DFT results

We ran GW (G0W0 from PBE) on rutile SnO2 and found that its theoretical Eg^dir is 2.288 eV. As measured, it has a band gap of 3.5 eV (rutile).
We ran HSE06@PBE on Al2GaN3 in I-4m2 and found that its theoretical Eg^dir is 4.563 eV. In experiments on Al2GaN3 (alloy, P63mc), the band gap is 4.87 eV (film, optical transmittance and reflectance).
When zinc-blende CdSe in F-43m (ε_[001] = -1.6%, uniaxial) is calculated with rSCAN, the theoretical Eg^dir is 0.946 eV. Measurements on unstrained CdSe (sphalerite, F-43m) find a band gap of 1.7 eV (300 K, direct).
We ran HSE06@PBE on BiAgCs2Cl6 double perovskite (under 4 GPa) and found that its theoretical Eg^dir is 3.908 eV.
When Al2CaC2 in P-3m1 is calculated with WC, the theoretical Eg^dir is 1.813 eV.
When Zn2STe in P-4m2 is calculated with PW91, the theoretical Eg^dir is 0.940 eV.
When Ba2NH in R-3m (-1% isotropic strain within the (0001) plane) is calculated with RPBE, the theoretical Eg^dir is 1.578 eV.
When InBN2 in P-4m2 (-3% biaxial strain in the (001) plane) is calculated with HSE06@PBE, the theoretical Eg^dir is 1.876 eV.